Al3As2Sb in P3m1; r²SCAN; lattice parameter a 4.132 Å; cell parameter along the c axis 10.15 Å
rock-salt SnSe; PBEsol; lattice parameter a 5.950 Å; vs experiment: a = 6.02 Å (halite, 298 K)
jacutingaite (HgPt2Se3); r²SCAN; lattice parameter a 7.430 Å; cell parameter along the c axis 5.403 Å; vs experiment: a = 7.348, c = 5.295 Å (jacutingaite, powder X-ray diffraction)
Cd2ZnSe2Te in P3m1, bismuth replacing selenium (next to 4 Cd), 25% Bi doping; r²SCAN; lattice parameter a 4.326 Å; cell parameter along the c axis 11.06 Å; average bond length at the dopant site (4 nearest neighbors) 2.913 Å; ΔV/V (per-atom volumes) 3.852 %
NiCoW2 in Pmmm; LDA; lattice parameter a 2.628 Å; lattice parameter b 3.654 Å; cell parameter along the c axis 5.248 Å; ρ_calc 15.99 g/cm³; average nearest-neighbour interatomic distance 2.601 Å; average distance between W and its 12 nearest neighbours 2.612 Å
CuAu2 in P-3m1, iron replacing copper, 1 out of 9; PBE; lattice parameter a 2.904 Å; cell parameter along the c axis 6.687 Å; average bond length at the dopant site (12 nearest neighbors) 2.792 Å; ΔV/V (per-atom volumes) 0.210 %
C15 Zn2Hf, niobium replacing hafnium, 1 out of 8; PBEsol; lattice parameter a 7.208 Å; average bond length at the dopant site (16 nearest neighbors) 2.998 Å; ΔV/V (per-atom volumes) -1.059 %
ordered Hf0.6Zr0.4N in C2/m; r²SCAN; lattice parameter a 5.562 Å; lattice parameter b 3.211 Å; cell parameter along the c axis 13.33 Å
HfNbS4, sheet, under +1% of biaxial strain in its plane; PBEsol; lattice parameter a 3.471 Å; lattice parameter b 6.048 Å; height difference Δz between the highest and lowest atoms 2.996 Å
WMoSi4 in C2/m; PBE; lattice parameter a 8.504 Å; lattice parameter b 3.224 Å; cell parameter along the c axis 12.47 Å; ρ_calc 7.964 g/cm³; average nearest-neighbour interatomic distance 2.606 Å; conventional-cell β 106.9 °
In2Al2P3Sb in Pm, As substituting for P (site 2 of 3), 1 in 12; PBEsol; lattice parameter a 5.861 Å; lattice parameter b 4.141 Å; cell parameter along the c axis 8.247 Å; average bond length at the dopant site (4 nearest neighbors) 2.535 Å; ΔV/V (per-atom volumes) 0.739 %
Zn3Ni2Si in Fd-3m; PBE; lattice parameter a 10.74 Å; vs experiment: a = 10.718 Å (eta (unfilled Ti2Ni type))
ScN in I4/mmm, oxygen replacing nitrogen, -3% biaxial strain in the (001) plane, 1/16 doping; PBE; lattice parameter a 3.094 Å; cell parameter along the c axis 4.595 Å; average bond length at the dopant site (6 nearest neighbors) 2.259 Å; ΔV/V (per-atom volumes) -0.122 %
ordered WS1.5Se0.5 in P2_1/m; PBE+D3(BJ); lattice parameter a 5.510 Å; lattice parameter b 3.184 Å; cell parameter along the c axis 12.35 Å; ρ_calc 8.325 g/cm³; average nearest-neighbour interatomic distance 2.427 Å; conventional-cell β 90.43 °
Pd5CdAs in P4/mmm, Zn substituting for Pd (12-fold site), 10% Zn; r²SCAN; lattice parameter a 4.040 Å; cell parameter along the c axis 6.932 Å; average bond length at the dopant site (12 nearest neighbors) 2.824 Å; ΔV/V (per-atom volumes) -0.275 %
NiCoGeSi in P4mm; LDA; lattice parameter a 3.128 Å; cell parameter along the c axis 4.731 Å; ρ_calc 7.832 g/cm³; average nearest-neighbour interatomic distance 2.330 Å; minimum nearest-neighbour distance 2.308 Å
ordered SnS1.5Se0.5 in Ima2; PBE; lattice parameter a 7.611 Å; lattice parameter b 10.63 Å; cell parameter along the c axis 7.485 Å
AuCu3-type Ga3Lu, tantalum replacing lutetium, 12.5% Ta doping; PBEsol; lattice parameter a 4.124 Å; average bond length at the dopant site (12 nearest neighbors) 2.872 Å; ΔV/V (per-atom volumes) -1.451 %
eta2-CuAl in C2/m; r²SCAN; lattice parameter a 11.98 Å; lattice parameter b 4.062 Å; cell parameter along the c axis 6.853 Å; conventional-cell β 124.9 °
BiNaF4 in R-3m, cadmium replacing bismuth, 1 out of 4; r²SCAN; lattice parameter a 4.012 Å; average bond length at the dopant site (8 nearest neighbors) 2.380 Å
LaAuO2 in P6_3/mmc; PBEsol; lattice parameter a 3.854 Å; cell parameter along the c axis 11.81 Å
Ga4TeSeS2 in P3m1; PBE+D3(BJ); lattice parameter a 3.780 Å; cell parameter along the c axis 15.73 Å
SrCu4As2 in R-3m, S substituting for As, 7.14% S; r²SCAN; lattice parameter a 4.146 Å; cell parameter along the c axis 23.81 Å; average bond length at the dopant site (4 nearest neighbors) 2.446 Å; ΔV/V (per-atom volumes) 0.250 %
Cu3Ti-type SnCu3; r²SCAN; lattice parameter a 4.287 Å; lattice parameter b 5.484 Å; cell parameter along the c axis 4.787 Å; vs experiment: a = 4.32, b = 5.49, c = 4.74 Å (diffraction, on the paper's own axes)